First-principles data

formula & space group & case & lab value & functional & remark & result \\
\hline
ScPO4 & I-4 & +1.6% biaxial strain in the (001) plane & unstrained ScPO4 (pretulite, I41/amd): density = 3.71 g/cm³ (calculated from X-ray cell) & DFT-PBE & - & a-axis length 5.813 angstrom; lattice parameter c 7.885 angstrom; theoretical density 1.744 g cm⁻³; mean nearest-neighbour distance 1.616 angstrom; shortest O nearest-neighbour distance 1.547 angstrom; distance from O to its farthest first-shell neighbor 1.547 angstrom \\
YInGa2N4 & R3m & - & - & DFT-PBEsol & - & volume 11.4 Å3/atom \\
NaBiTi2O6 & C2/m & - & - & MACE-MPA-0 (machine-learned potential) & - & energy relative to the P4/mmm phase -43.46 meV/atom \\
Mn & Fm-3m & - & Mn (I-43m): volume = 12.21 Å³/atom (298 K, diffraction) & DFT-PBEsol & - & volume 10.4 Å3/atom \\
NbAl & P-6m2 & - & - & PET-OMat-S (machine-learned potential) & without LO-TO splitting & maximum zone-center phonon frequency (no LO-TO splitting) 365 cm⁻¹ \\
Mo4RuCo & R-3m & - & - & DFT-PBEsol & - & volume 15.9 Å3/atom \\
PtNiCu2Al4 & Pmmm & -2% biaxial strain in the (001) plane & - & DFT-PBEsol & - & volume 12.9 Å3/atom \\
Ge4SSe2Te & Pm & - & - & r2SCAN+rVV10 & - & theoretical direct gap Eg,dir 0.835 eV \\
Fe5Co4Mn & P4/mmm & - & - & DFT-PBE & - & theoretical density 8.268 g cm⁻³; mean nearest-neighbour distance 2.455 angstrom; a-axis length 2.837 angstrom; lattice parameter c 14.22 angstrom; average of the 8 shortest interatomic distances from the Mn site 2.451 angstrom \\
Ag3In & P-3m1 & - & - & DFT-r2SCAN & - & theoretical E_gap 0.00 eV \\
ordered NiS0.5Se0.5 & P-6m2 & at p = 3 GPa & - & DFT-PBEsol & - & a-axis length 3.503 angstrom; lattice parameter c 5.082 angstrom; theoretical density 7.025 g cm⁻³; mean nearest-neighbour distance 2.375 angstrom; shortest Se nearest-neighbour distance 2.415 angstrom; distance from Se to its farthest first-shell neighbor 2.415 angstrom \\
B4N3P & Imm2 & - & - & GFN1-xTB (tight binding) & doubtful & conduction-band effective mass 0.74 mₑ \\
ScIn3O6 & R-3 & - & - & DFT-PBE & - & volume 12.9 Å3/atom \\
ordered GeSe0.5Te0.5 & - & sheet, uniaxial strain of -1% in the sheet plane, transverse to the shortest primitive vector & - & rev-vdW-DF2 & doubtful & conduction-band effective mass 0.16 mₑ \\
IrAg3N & Pm-3m & - & - & DFT-r2SCAN & - & mean density of states in a window of roughly ±0.2 eV centred on EF 0.619 states/eV per atom; spin polarization ratio near the Fermi energy -52.74 % \\
Ta2Nb3CN4 & Cm & - & - & PET-MAD-S 1.6 (machine-learned potential) & - & volume 11.0 Å3/atom \\
Pt2Ga3Sn & R3m & - & - & PET-MAD-S 1.6 (machine-learned potential) & without LO-TO splitting & maximum zone-center phonon frequency (no LO-TO splitting) 178 cm⁻¹ \\
CoLaScO4 & I4mm & - & - & DFT-PBEsol & - & mean density of states in a window of roughly ±0.2 eV centred on EF 0.229 states/eV per atom; largest atomic spin magnetic moment 0.912 Bohr magnetons \\
TiW3Al2C2 & P-3m1 & P-3m1 order with 17% unlike pairs & - & DFT-PBE & doubtful: it includes the strain energy of another functional's geometry & formation energy from the elements -0.25 eV per atom \\
Fe3Ni4 & C2/m & (100) in-plane biaxial strain of -1% & - & DFT-PBE & - & distance from Fe to its farthest first-shell neighbor 2.619 angstrom; (100) out-of-plane strain 0.994 % \\
MgTe & P6_3mc & +2% axial strain in the [11-20] direction & unstrained MgTe (wurtzite, P63mc): density = 3.85 g/cm³ & DFT-PBEsol & - & a-axis length 4.550 angstrom; lattice parameter c 14.77 angstrom; theoretical density 3.756 g cm⁻³; mean nearest-neighbour distance 2.789 angstrom; shortest Mg nearest-neighbour distance 2.787 angstrom; distance from Mg to its farthest first-shell neighbor 2.801 angstrom \\
Cs2PtI6 & Fm-3m & +0.8% biaxial strain in the (111) plane & - & DFT-PBEsol & - & conduction-band effective mass 0.34 mₑ \\
CdZnSSe & Pmm2 & - & Cd0.5Zn0.5S0.5Se0.5 (wurtzite, P63mc): band gap = 2.45 eV (film, 300 K, optical transmission) & r2SCANh & - & theoretical direct gap Eg,dir 2.048 eV \\
EuZn2PAs & P3m1 & - & - & SevenNet-0 (machine-learned potential) & without LO-TO splitting & maximum zone-center phonon frequency (no LO-TO splitting) 245 cm⁻¹ \\
ordered MgS0.75Te0.25 & Cm & - & - & TASK & doubtful & hole effective mass (harmonic mean over directions) 0.673 mₑ \\
HfTa3O8 & P4/mmm & - & - & DFT-PBE & - & a-axis length 3.568 angstrom; lattice parameter c 9.989 angstrom; theoretical density 11.09 g cm⁻³; mean nearest-neighbour distance 2.159 angstrom \\
monoclinic GaAlO3 & C2/m & -3% (001) biaxial strain, out-of-plane dimension fixed & - & vdW-DF2 & - & hole effective mass (harmonic mean over directions) 2.442 mₑ \\
wurtzite AlN & - & - & volume = 10.43 Å³/atom (diffraction) & MEAM (force field) & - & volume 10.4 Å3/atom \\
CaB6 & Pm-3m & (110) in-plane biaxial strain of +0.8% & unstrained CaB6 (Pm-3m): volume = 10.21 Å³/atom (diffraction) & PET-OMat-S+D3(BJ) (machine-learned potential) & - & volume 10.0 Å3/atom \\
PtCoNi2Si4 & Pm & +0.8% axial strain in the [010] direction & - & DFT-PBEsol & - & mean density of states in a window of roughly ±0.2 eV centred on EF 0.280 states/eV per atom; strain energy Es 0.196 meV/atom; longitudinal stress in uniaxial tension (+) or compression (−) 0.854 GPa \\
ordered Ge0.25Si0.75 & C2/m & at p = 3 GPa & - & GFN1-xTB (tight binding) & - & theoretical direct gap Eg,dir 0.692 eV \\
low cristobalite (SiO2) & - & sheared by +2.25% between the [110] and [001] axes & - & MACE-MPA-0+D3(BJ) (machine-learned potential) & - & lowest ω_opt(Γ) (< 0 if imaginary) 58.25 cm⁻¹ \\